| compound | symmetry | theory | result | expt. |
|---|---|---|---|---|
| fcc Zr | - | r2SCAN | volume 23.4 Å³ per atom | Zr (Im-3m): volume 23.72 Å³/atom (diffraction) |
| WMoGe | I-4m2, no. 119 | SevenNet-l3i5 (machine-learned potential) | formation energy 0.54 eV/atom | - |